crystal & space group & system & theory & calculated energy band gap [eV] & measured \\
\hline
rhombohedral HgRb$_4$P$_2$ & R-3m & cell parameters taken from K$_4$HgP$_2$ & LDA & 0.81 & - \\
trigonal SnGe$_7$Si$_4$ & P3m1 & - & BLYP & 0.00 & - \\
trigonal bismuth scandate (BiScO$_3$) & P3m1 & - & PBEsol & 1.34 & - \\
trigonal Zr$_3$HfSe$_8$ & P-3m1 & biaxially strained by +1.5% in the (0001) plane & HSEsol & 0.67 & - \\
monoclinic AlY$_3$O$_6$ & Cm & pressurized to 4 GPa & PBE & 3.96 & - \\
lanarkite-type dilead molybdate & - & - & LAK & 3.14 & band gap 4.25 eV (single crystal, optical absorption edge) \\
orthorhombic Sn$_2$SbNbO$_6$ & Pmm2 & cell parameters taken from Pb$_2$SbNbO$_6$ & r²SCAN & 0.00 & - \\
trigonal SnGeC$_4$ & P3m1 & - & HSE03 & 0.54 & - \\
hexagonal Mo$_2$SeTe$_3$ & P-6m2 & - & LDA & 0.31 & - \\
ZrGeS₃Se & P3m1 & - & LDA & 0.00 & - \\
trigonal NiCoRuSi$_6$ & P3m1 & +3% (0001) biaxial strain, out-of-plane dimension fixed & PBE & 0.00 & - \\
hexagonal MoWS$_4$ & P-6m2 & biaxially strained by +3% in the (0001) plane & GW (G₀W₀@LDA) & 0.89 & unstrained MoWS4 (alloy, P63/mmc): band gap 1.4 eV (photoluminescence at ambient conditions) \\
W2Mo2GeSi7 & P4mm & - & revTPSS & 0.00 & - \\
AuAg3 & Pmmn & - & LAK & 0.00 & - \\
tetragonal Al$_2$LuYO$_6$ & I-42m & cell parameters taken from LaLuAl$_2$O$_6$ & LDA & 3.62 & - \\
pyrargyrite Ag3SbS3 & R3c & - & WC & 0.20 & band gap 1.9 eV (approximate) \\
cubic ZrHfPb$_2$O$_6$ & Fm-3m & - & PBE & 2.48 & - \\
wurtzite zinc sulfide & - & biaxially strained by +2.4% in the (0001) plane & PBE & 1.92 & unstrained ZnS (2H, P63mc): band gap 3.91 eV (2 K, gap at Gamma) \\
KLiSnN₂ & P4̄m2 & - & HSE06@PBE & 1.54 & - \\
Mo4S5Se3 & Pm & -1.6% biaxial strain in the (001) plane & PBE+D3(BJ) & 0.79 & - \\
monoclinic Y$_2$La$_4$O$_9$ & C2/m & biaxially strained by -0.8% in the (001) plane & PBE & 3.84 & - \\
Cs4SeS4 & P-43m & +4.5% biaxial strain in the (111) plane, other dimensions held & AM05 & 1.51 & - \\
rhombohedral NiBr$_3$ & R-3 & - & r²SCAN & 0.00 & - \\
monoclinic Ga$_3$Tl$_5$ & C2/m & - & PBEsol & 0.00 & - \\
titanium dibromide (TiBr$_2$) & - & two-dimensional structure, uniaxial strain of +2.4% parallel to the shortest primitive vector & HSE06 & 0.65 & - \\
2H-InCuO2 & P63/mmc & at 3 GPa & HSE06 & 1.66 & - \\
HfSiO4 & P21/c & - & PBE0 & 5.48 & HfSiO4 (amorphous): band gap 6.0 eV \\
Au4In7Sb & Amm2 & -1.5% uniaxial strain along [010] & vdW-DF2 & 0.00 & - \\
InAlZnO4 & R3m & - & PBE & 1.74 & - \\
rhombohedral TaScSr$_2$O$_6$ & R-3 & - & PBE0 & 5.84 & - \\
orthorhombic SnHf$_3$O$_8$ & Cmmm & - & HSE06 & 3.72 & - \\
InGa2N3 & P63/mcm & - & HSE06@PBE & 1.74 & - \\